Computed values

| compound | space group | system | experimental value | functional | remark | result |
|---|---|---|---|---|---|---|
| LaScNi<sub>2</sub>Sn<sub>2</sub> | P-3m1, no. 164 | As replacing Sn (AsSn), 12.5% As-doped | - | PBEsol | - | density of states within about 0.4 eV of the Fermi energy 0.577 states/eV per atom |
| ordered GaSe<sub>0.75</sub>S<sub>0.25</sub> | Cm, no. 8 | two-dimensional (2D) nanosheet, 2-layer | - | LDA | doubtful | E<sub>vac</sub> − E<sub>VBM</sub> 5.85 eV |
| cubic indium mononitride | - | Ag replacing In (AgIn), sublattice concentration 1/16 | - | PBEsol0 | doubtful: a hybrid seldom loses a moment, so this one has probably kept a false state from its start | theoretical electronic gap between occupied and empty levels 0.000 eV; cell spin magnetic moment 0.000 Bohr magnetons; largest local spin magnetic moment μ<sub>spin</sub> 0.000 Bohr magnetons |
| barium bismuth oxide (BaBiO<sub>3</sub>) | R3, no. 146 | Se replacing Bi (SeBi) (site 2 of 2), sublattice concentration 1/8 | - | LDA | doubtful: a missing or small moment may come from starting with too little spin, or none | cell spin magnetic moment 0.004 Bohr magnetons; largest local spin magnetic moment μ<sub>spin</sub> 0.000 Bohr magnetons |
| ordered In<sub>0.4</sub>Al<sub>0.6</sub>P<sub>0.8</sub>Sb<sub>0.2</sub> | Cm, no. 8 | - | - | PBEsol | - | Voigt–Reuss–Hill shear modulus 35.85 GPa; Hill-averaged Young's modulus 92.02 GPa; Hill-averaged Poisson ratio 0.283; empirical Vickers hardness estimate 5.413 GPa; isotropic aggregate V<sub>P</sub> 5.525 km/s |
| ZrNbV<sub>4</sub> | F-43m, no. 216 | Ti replacing Zr (Ti<sub>Zr</sub>), sublattice concentration 1/4 | - | LAK | - | density of states within about 0.4 eV of the Fermi energy 1.616 states/eV per atom |
| GeAs2Te4 | R-3m | V substituting for Te (3-fold site), 1 in 16 | - | LDA | doubtful: the moment doesn't fit the electron count, so bands are partly filled on this k-mesh | cell spin magnetic moment 1.796 Bohr magnetons; largest local spin magnetic moment μ<sub>spin</sub> 1.811 Bohr magnetons |
| Ni3AuO | Pm-3m | Cl substituting for O, 1 in 7 | - | PBEsol | - | substitution energy 2.60 eV |
| CuSe<sub>2</sub>Cl | P2<sub>1</sub>/c, no. 14 | - | band gap 1.45 eV | HISS+SOC | - | theoretical energy gap 1.90 eV |
| ordered Mg<sub>0.25</sub>Cd<sub>0.75</sub>Se<sub>0.25</sub>S<sub>0.25</sub>Te<sub>0.5</sub> | Cm, no. 8 | - | - | PBEsol | - | directionally averaged hole effective mass (harmonic mean) 0.219 m_0; Voigt–Reuss–Hill shear modulus 14.73 GPa; Hill-averaged Young's modulus 39.96 GPa; maximum zone-centre phonon frequency ω<sub>max</sub> of the modelled cell 304.5 cm⁻¹; MgCd<sub>3</sub>S<sub>2</sub>Te<sub>2</sub>–MgCd<sub>3</sub>Se<sub>2</sub>Te<sub>2</sub> mixing energy (Cm endmembers as reference) -1.016 meV atom⁻¹; Hill-averaged Poisson ratio 0.357 |
| Mo<sub>4</sub>Co<sub>3</sub> | P6/mmm, no. 191 | vanadium replacing Mo (14-fold site), 6.25% V-doped | - | r2SCAN | - | density of states within about 0.4 eV of the Fermi energy 0.996 states/eV per atom |
| RuRhCo | P3m1, no. 156 | Zn replacing Rh (ZnRh), sublattice concentration 1/9 | - | PET-OMat-S (machine-learned potential) | - | substitution energy -0.11 eV |
| Hf3Pt2Se10 | C2/m | - | - | HSE06+D3(BJ) | - | formation energy -1.07 eV per atom |
| Ir<sub>3</sub>Al<sub>4</sub> (0001) | R-3m, no. 166 | 13.5 Å slab | - | LDA | - | theoretical energy gap 0.00 eV |
| TlInF3 | C2/m | - | - | LDA | - | directionally averaged hole effective mass (harmonic mean) 1.712 m_0 |
| AgZnGaS<sub>3</sub> | P1, no. 1 | - | - | r2SCAN | - | absorption edge at α = 10 μm⁻¹ 3.282 eV; reflectance at 589 nm 21.08 %; real part of the complex refractive index at 589 nm 2.690; imaginary refractive index (589 nm) 0.136; real part of the complex refractive index at 193 nm 2.582; imaginary refractive index (193 nm) 1.657 |
| SrAuF4 | I4/mcm | neutral Au interstitial, 24-atom cell, from the pure elements | - | r2SCAN+SOC | doubtful: it includes the strain energy of another functional's geometry | defect formation enthalpy ΔH<sub>f</sub> 1.32 eV |
| CaRhCu<sub>4</sub> | F-43m, no. 216 | neutral vacancy on the Cu sublattice (VCu), 24 atoms per supercell | - | r2SCAN+D3(BJ)-ATM | - | density of states within about 0.4 eV of the Fermi energy 0.391 states/eV per atom |
| Ta6CoSn2 | P31m | Pb substituting for Sn, 1 in 6 | - | HSE06 | - | density of states within about 0.4 eV of the Fermi energy 0.432 states/eV per atom |
| Mo<sub>3</sub>VS<sub>7</sub>Te | Pm, no. 6 | - | - | SG4 | - | density of states within about 0.4 eV of the Fermi energy 0.382 states/eV per atom |
| CaMg2Cu2 | Cmc21 | - | - | PET-OMAD-S (machine-learned potential) | - | formation energy -0.08 eV per atom |
| Au3CuIn2Sn6 | P-3m1 | (10-10) surface, 7.6 Å film | - | r2SCAN+D3(BJ) | - | density of states within about 0.2 eV of the Fermi energy 0.320 states/eV per atom |
| MnPdS<sub>2</sub> (10-10) | R-3m, no. 166 | 4.5 Å slab | - | vdW-DF-C09 | doubtful: it includes the strain energy of another functional's geometry | surface energy 1.17 J/m² |
| HfTi2VO8 | Immm | (001) surface, 9.9 Å film | - | HISS | doubtful: it includes the strain energy of another functional's geometry | surface energy 0.91 J/m² |